Calculations on cubic LaRh3B in No. 221 with DFT-PBEsol yield an a-axis lattice constant of 4.224 Å, a calculated density of 10.10 g/cm3 and an average nearest-neighbour interatomic distance of 2.287 Å. Experiment gives LaRh3B (Pm-3m) a = 4.242 Å (diffraction).
With DFT-r2SCAN, we obtain for rhombohedral MoVC2 in No. 160 a resistivity–mean free path product in the basal plane of 8.771 10⁻¹⁶ Ω m² and a ρ × λ parallel to the c axis of 9.175 10⁻¹⁶ Ω m².